Calculated properties

When orthorhombic intermetallic WCu3Al4 in Cmmm is calculated with r2SCAN+SOC, the D(E) averaged from about 0.2 eV below to about 0.2 eV above E_F is 0.305 states/eV per atom.
When trigonal Pt3S2Se4 in P-3m1 is calculated with rVV10 (remark: without LO-TO splitting), the ω_max(Γ) is 298 cm^-1.
We ran DFT-HSE06 on monoclinic BaSiTe3 in C2/m and found that its enthalpy of formation is -0.9 eV atom⁻¹.
When tetragonal intermetallic V3Au2 in I4/mmm is calculated with DFT-PBEsol, the D(E) averaged from about 0.2 eV below to about 0.2 eV above E_F is 0.770 states/eV per atom, the Voigt–Reuss–Hill shear modulus is 54.28 GPa, the Young's modulus (Voigt–Reuss–Hill average) is 148.9 GPa, the elastic tensor component C11 is 261.1 GPa, the elastic tensor component C12 is 151.2 GPa and the elastic tensor component C13 is 173.7 GPa.
We ran DFT-PBEsol on trigonal RaP2O6 in P-31m and found that its ε_s is 10.
When hexagonal intermetallic Zr3Ir2PdAl3 in P-62m is calculated with SevenNet-l3i5 (machine-learned potential), the enthalpy of formation is -0.9 eV atom⁻¹.
When Al4PAs3 in Amm2 is calculated with DFT (LDA), the CBM effective mass is 0.36 m0.
We ran revPBE0 on orthorhombic indium gallium arsenide (In4GaAs5) in Imm2 and found that its calculated smallest valence-to-conduction band gap at the same k-point is 0.982 eV. Measurements on In0.8Ga0.2As (alloy, zinc blende, F-43m) find a band gap of 0.52 eV (film, 300 K, photoluminescence).
When monoclinic intermetallic CoPtAl2 in P2_1 is calculated with PET-OMat-S (machine-learned potential), the enthalpy of formation is -0.7 eV atom⁻¹.
When monoclinic GeClBr in C2/m (external pressure of 1 GPa) is calculated with DFT-HSE06, the calculated smallest valence-to-conduction band gap at the same k-point is 3.220 eV.
When tetragonal iron zinc germanide (Fe6ZnGe) in P4/mmm ((001) biaxial strain, ε = -0.8%) is calculated with DFT-PBEsol, the volume is 12 Å3/atom.
When hexagonal AuV4C2S in P-6m2 is calculated with DFT-PBEsol, the enthalpy of formation is -0.7 eV atom⁻¹.